Calculations on ScZrFeSiGe (Cm) with r²SCAN yield a ΔE_f of -0.7 eV per atom. Calculations on B-Ta2O5 with r²SCAN yield an a-axis lattice constant of 12.82 Å, a cell parameter along the b axis of 4.867 Å, a lattice parameter c of 5.534 Å and a β (conventional cell) of 103.8 deg. Experimentally, Ta2O5 (C2/c) has a = 12.785, b = 4.854, c = 5.528 Å (X-ray powder diffraction, on the paper's own axes).